compound & symmetry & system & functional & remark & result & experimental value \\
\hline
GeSiC3 & R3m & - & rev-vdW-DF2 & - & computed band-gap energy 0.00 eV & - \\
TeP2O6F2 & P-3 & - & SevenNet-l3i5+D3(BJ) (machine-learned potential) & - & lowest zone-center optical phonon frequency (negative if imaginary) -42.91 cm^-1 & - \\
CaMgPH & R-3m & +2% biaxial strain in the (0001) plane, other dimensions held & DFT (r2SCAN) & - & electron effective mass 0.50 m₀ & - \\
CuAlS2 & P42/m & - & DFT (r2SCAN) & - & compression modulus 14 GPa & CuAlS2 (I-42d): bulk modulus 99 GPa (300 K, X-ray diffraction under pressure) \\
Tl3RbCs2I6 & C2/m & - & hybrid DFT (HSE06) & - & crystal density 4.709 g cm⁻³; average distance from each atom to its closest neighbor 3.627 Å; a 9.069 Å; b 15.70 Å; lattice parameter c 9.069 Å; ∠(a, c) of the conventional cell 109.5 ° & - \\
Ag2SrBaO8 & P1 & lattice fixed to that of BaSrCu2O8 & hybrid DFT (HSE06) & - & computed lowest direct band-gap energy E_dir 2.227 eV & - \\
AuRh8 & I4/mmm & lattice fixed to that of Rh8Ni & DFT (r2SCAN) & - & computed band-gap energy 0.00 eV & - \\
PdNiSrSi & R3m & - & DFT-PBEsol & - & computed band-gap energy 0.00 eV & - \\
Hg4Cd4Se7Te & Pmm2 & - & DFT (r2SCAN) & doubtful: it includes the strain energy of another functional's geometry & formation energy from the elements -0.47 eV per atom & - \\
Pd7Mn3 & C2/m & FM spin arrangement & DFT-PBEsol & - & net magnetization 1.34 Bohr magnetons per atom & - \\
Na3TeF & Pm-3m & +1.5% equibiaxial strain in (001), other strain components zero & LMBJ & - & electron effective mass 0.37 m₀ & - \\
YRuZn4 & F-43m & - & WC & - & density of states N(E) averaged over approximately E_F ± 0.2 eV 0.622 states/eV per atom & - \\
As4S2TeSeCl4 & Cm & - & rev-vdW-DF2 & doubtful: it relaxed to a cell whose proportions differ from the given one's by over 8% & electron effective mass 0.58 m₀ & - \\
Se2S & P2_1 & under 8 GPa & rev-vdW-DF2 & - & average volume per atom 20.3 Å^3/atom & - \\
blue gold (In2Au) & - & +3% isotropic strain within the (110) plane & WC & - & density of states N(E) averaged over approximately E_F ± 0.2 eV 0.346 states/eV per atom; average Fermi velocity 11.53 10⁵ m/s & - \\
Co2Cr2VNb3 & Cmcm & - & HSE12s & - & computed band-gap energy 0.00 eV & - \\
HfCo4Ge3 & I4/mmm & - & PET-OMat-S (machine-learned potential) & - & VRH shear modulus G 45.81 GPa; aggregate Young's modulus Y (VRH) 125.7 GPa; elastic stiffness coefficient c11 212.2 GPa; elastic stiffness coefficient c12 115.6 GPa; elastic stiffness coefficient c13 150.3 GPa; elastic stiffness coefficient c33 234.1 GPa & - \\
ordered CdSe0.5Te0.5 & P3m1 & - & DFT (r2SCAN) & - & elastic stiffness coefficient c33 74.92 GPa; elastic stiffness coefficient c44 11.92 GPa; VRH Poisson's ratio 0.357; polycrystalline P-wave velocity 3.370 km/s; transverse acoustic velocity v_T in polycrystalline form 1.587 km/s; Debye temperature derived from elastic moduli 167.5 K & - \\
RuGe & P6/mmm & - & BEEF-vdW & - & average volume per atom 17.2 Å^3/atom & - \\
MoTaC2 & P-6m2 & - & MACE-MPA-0 (machine-learned potential) & - & average volume per atom 11.0 Å^3/atom & - \\
ZrNb9 & P4/mmm & - & GFN1-xTB (tight binding) & - & average volume per atom 19.7 Å^3/atom & - \\
CoFe & C2/m & +3% biaxial strain in the (001) plane, other dimensions held & EAM (force field) & - & ΔE vs. the undeformed cell 19.30 meV/atom; average in-plane stress (tensile positive) 8.452 GPa & - \\
ordered W0.5Mo0.5S2 & P-6m2 & P-6m2 ordering, 50% unlike pairs & optB88-vdW & doubtful: it includes the strain energy of another functional's geometry & formation energy from the elements -1.07 eV per atom & - \\
Rb2TeBr2Cl2I2 & C2/m & -4.5% uniaxial deformation along [010] & DFT-PBEsol & - & hole conductivity effective mass (directional harmonic mean) 1.202 m₀; ΔE vs. the undeformed cell 2.289 meV/atom; σ (uniaxial, tension positive) -0.387 GPa & - \\
Ag2As2S7 & C2/m & - & DFT (r2SCAN) & - & computed band-gap energy 0.00 eV & - \\
Hg3CdS2Te2 & R3m & +2% uniaxial deformation along [1-100] & hybrid DFT (HSE06) & - & computed band-gap energy 0.00 eV & - \\
BeCd4S5 & I-4m2 & - & hybrid DFT (HSE06) & - & computed band-gap energy 2.48 eV & - \\
Zn4Li10O9 & P4_2/nmc & +0.5% isotropic strain within the (001) plane & r²SCAN+D3(BJ)-ATM & - & hole conductivity effective mass (directional harmonic mean) 1.939 m₀; ΔE vs. the undeformed cell 0.290 meV/atom; average in-plane stress (tensile positive) 0.995 GPa & - \\
CaAg2SiS4 & Pmn2_1 & +3% isotropic strain within the (001) plane & TASK & - & strong optical absorption onset E_onset at 10 μm⁻¹ 4.257 eV; reflectance at 589 nm 14.28 %; n at 589 nm 2.215; k at 589 nm 0.000; n at 193 nm 2.228; k at 193 nm 1.085 & - \\
K4ThSe4 & C2/m & - & SevenNet-l3i5+D3(BJ) (machine-learned potential) & - & VRH shear modulus G 10.93 GPa; aggregate Young's modulus Y (VRH) 28.21 GPa; VRH Poisson's ratio 0.290; polycrystalline P-wave velocity 3.172 km/s; transverse acoustic velocity v_T in polycrystalline form 1.725 km/s; Debye temperature derived from elastic moduli 174.6 K & - \\
Nb2Na2Se3Te & P3m1 & - & DFT (r2SCAN) & - & formation energy from the elements -1.08 eV per atom & - \\
PdNi2 & P-3m1 & - & DFT (LDA) & - & average volume per atom 11.6 Å^3/atom & - \\